Al at the Cd position (Al_{Cd}) (site 1 of 2) in Cd4SnSe5 in C2/m, No. 12 (1 in every 12 substituted) was studied in DFT-r2SCAN, where its a equals 7.024 angstrom, its b-axis length equals 4.057 angstrom, its unit-cell edge length c equals 16.76 angstrom, its average distance from the impurity site to the 6 nearest atoms equals 2.631 angstrom and its change in average atomic volume equals -0.537 %.

Sb at the Be position (Sb_{Be}) in BeCN2 in I-42d, No. 122 (1 in every 12 substituted) was studied in DFT-r2SCAN, where its a equals 8.021 angstrom, its unit-cell edge length c equals 5.021 angstrom, its average distance from the impurity site to the 4 nearest atoms equals 2.379 angstrom and its change in average atomic volume equals 7.149 %.

Sb at the Te position (Sb_{Te}) (4-fold site) in Sc2Te3 in P-1, No. 2 (1 in every 18 substituted) was studied in DFT-PBEsol, where its a equals 4.037 angstrom, its b-axis length equals 7.118 angstrom, its unit-cell edge length c equals 10.19 angstrom, its average distance from the impurity site to the 4 nearest atoms equals 2.876 angstrom and its change in average atomic volume equals -0.456 %.

Cr at the Ru position (Cr_{Ru}) in ThCr2Si2-type BaRu2As2 in I4/mmm, No. 139 (25% Cr-doped) was studied in DFT-PBEsol, where its a equals 4.106 angstrom, its average distance from the impurity site to the 4 nearest atoms equals 2.420 angstrom and its change in average atomic volume equals -0.082 %.

Within DFT-r2SCAN, Nb3Mo3CoAl in R3, No. 146 is found to have an a of 7.098 angstrom and a unit-cell edge length c of 8.690 angstrom.

Within r2SCAN+rVV10, SbTe in P-3m1, No. 164 is found to have an a of 4.305 angstrom and a unit-cell edge length c of 24.24 angstrom. Experimentally, SbTe (P-3m1) has a = 4.26, c = 23.9 Å (BiSe type).

Within DFT-r2SCAN, Cl at the Br position (Cl_{Br}) in RbAgH2Br4 in I222, No. 23 (1 in every 16 substituted) is found to have an a of 6.351 angstrom, a b-axis length of 8.068 angstrom, a unit-cell edge length c of 8.732 angstrom, an average distance from the dopant site to its nearest neighbor of 1.369 angstrom and a change in average atomic volume of -0.179 %.

In at the Ga position (In_{Ga}) (next to 8 Ga and 4 La) in LaScGa6 in P4/mmm, No. 123 (1 in every 24 substituted) was studied in DFT-r2SCAN, where its a equals 4.313 angstrom, its unit-cell edge length c equals 8.488 angstrom, its average distance from the impurity site to the 12 nearest atoms equals 3.159 angstrom and its change in average atomic volume equals 1.160 %.

ZrPdIn2 in P4/mmm was studied in DFT-r2SCAN, where its a equals 3.240 angstrom, its unit-cell edge length c equals 7.494 angstrom, its calculated density equals 9.020 g/cm^3, its mean nearest-neighbour distance equals 2.893 angstrom and its mean interatomic distance between palladium and its 8 nearest neighbouring atoms equals 2.821 angstrom.

HfPtAl in P-62c, No. 190 was studied in DFT-r2SCAN, where its a equals 7.096 angstrom and its unit-cell edge length c equals 7.168 angstrom. When it is measured, a = 7.092, c = 7.115 Å (polycrystal, X-ray powder diffraction).

Vanadium at the Te position in TeO3 in P6322, No. 182 (1 in every 12 substituted) was studied in DFT-r2SCAN, where its a equals 4.769 angstrom, its unit-cell edge length c equals 4.439 angstrom, its average distance from the impurity site to the 6 nearest atoms equals 1.866 angstrom and its change in average atomic volume equals -0.264 %.

Ca substituting for Y in YP5 in P21/m (1 in 6) was studied in DFT-r2SCAN, where its a equals 4.974 angstrom, its b-axis length equals 9.435 angstrom, its unit-cell edge length c equals 5.384 angstrom, its average distance from the impurity site to the 8 nearest atoms equals 3.041 angstrom and its change in average atomic volume equals 0.375 %.